First-principles data

| compound | symmetry | system | functional | result | observed |
|---|---|---|---|---|---|
| BaTi5O11 | P21/c | - | r2SCAN | K<sub>0</sub> 140 GPa | - |
| ZrOs | Pm-3m | (211) surface | LDA | vacuum work function 3.8 eV | - |
| LiTeBr<sub>4</sub> | Cccm | - | r2SCAN+rVV10 | decomposition energy (negative if stable) 47 meV atom⁻¹; E<sub>coh</sub> 2.47 eV per atom; electronic DOS g(E<sub>F</sub>) 0.13 per eV per atom | - |
| Al<sub>2</sub>FeZr<sub>6</sub> | P-62m | - | r2SCAN+rVV10 | formation energy per atom -0.3 eV per atom | - |
| IrNi<sub>3</sub>Si<sub>2</sub> | Pmc2<sub>1</sub> | - | r2SCAN | magnetic moment 0.0 μB/atom | - |
| Ti<sub>16</sub>Zn<sub>15</sub>HgO<sub>48</sub> | R3 | - | r2SCANh | formation energy per atom -2.6 eV per atom | - |
| Ti<sub>2</sub>ZrBa<sub>3</sub>O<sub>9</sub> | P6<sub>3</sub>/mmc | - | r2SCAN | K<sub>0</sub> 150 GPa | - |
| CaTlF<sub>3</sub> | R3m | - | r2SCAN | formation energy per atom -3.3 eV per atom | - |
| orthorhombic SnSrO<sub>3</sub> | Pnma | - | HSE06 | average volume per atom 13 Å^3/atom | volume 13.13 Å³/atom (diffraction) |
| Ho3Pt4Al4 | Immm | - | r2SCAN+rVV10 | Wulff shape elongation 1; equilibrium morphology flatness 1.123; surface area fraction of the dominant form on the equilibrium crystal shape 28 %; weighted surface energy γ̄ (Wulff shape) 1.66 J/m^2; nanoparticle formation energy (size 5 nm) -0.980 eV per atom; sphericity of the Wulff shape 0.96 | - |
| Hf<sub>3</sub>CN<sub>2</sub> | Immm | - | r2SCAN | minimum over directions of the r2SCAN phonon-limited resistivity ρ at 300 K 11.05 μΩ cm; resistivity anisotropy ρ<sub>max</sub>/ρ<sub>min</sub> (r2SCAN) 1.39; electrical resistivity due to phonon scattering at 77 K, calculated with Ziman's formula and the r2SCAN functional 1.34 μΩ cm; phonon-limited temperature coefficient of resistivity α (r2SCAN, 300 K) 0.442 % per K; Drude relaxation time at 300 K (r2SCAN) 7.6 fs; unscreened plasma frequency ω<sub>p</sub> from the r²SCAN functional 7.19 eV | - |
| BiVO4 | Pbcn | - | r2SCAN+rVV10 | formation energy per atom -2.2 eV per atom | - |
| Al<sub>3</sub>Co<sub>6</sub>Fe | P2<sub>1</sub>/m | - | r2SCAN | modulus of rigidity (G) 117 GPa; elastic modulus 292 GPa | - |
| Bi<sub>3</sub>TeSe<sub>6</sub> | P2<sub>1</sub>/m | - | r2SCAN+rVV10 | formation energy per atom -0.3 eV per atom | - |
| rock salt NbC | Fm-3m | - | r2SCAN+rVV10 | modulus of rigidity (G) 218 GPa; elastic modulus 532 GPa | shear modulus 188 GPa (B1, 300 K), Young's modulus 580 GPa |
| Zr<sub>8</sub>Mg (150) surface | Cmcm | - | PBEsol | E<sub>surf</sub> 1.8 J/m^2 | - |
| Cu<sub>2</sub>B<sub>2</sub>SeS<sub>3</sub> | C2 | - | r2SCAN | calculated minimum direct band gap 1.80 eV | - |
| AlGa<sub>3</sub>Ti<sub>5</sub> | P6<sub>3</sub>/mcm | - | r2SCAN | density 5.51 g/cm³; decomposition energy (negative if stable) 43 meV atom⁻¹; E<sub>coh</sub> 4.41 eV per atom; electronic DOS g(E<sub>F</sub>) 0.62 per eV per atom | - |
| Nb<sub>5</sub>Te<sub>4</sub> (110) surface | I4/m | - | r2SCAN | H adsorption energy (r2SCAN) 0.22 eV | - |
| Pb<sub>7</sub>Rb<sub>24</sub>AsF<sub>48</sub> | P1 | - | HSE06 | calculated band gap 1.4 eV | - |
| SnHg<sub>7</sub>Cs<sub>16</sub>I<sub>8</sub>Br<sub>24</sub> | Cm | - | HSEsol | average volume per atom 43 Å^3/atom | - |
| Ga<sub>2</sub>Zr<sub>5</sub>C<sub>3</sub> | R-3m | N interstitial (N<sub>i</sub>) | r2SCAN | E<sub>bind</sub> (single N interstitial) 0.97 eV; relaxation volume of one N interstitial 8.0 Å3; total magnetic moment of the cell with one extra N atom relative to the pristine cell 0.00 μ_B | - |
| CaO | - | - | r2SCAN | magnetic moment 0.0 μB/atom | - |
| VCaO<sub>2</sub> | R-3m | - | r2SCAN+U | formation energy per atom -2.7 eV per atom | - |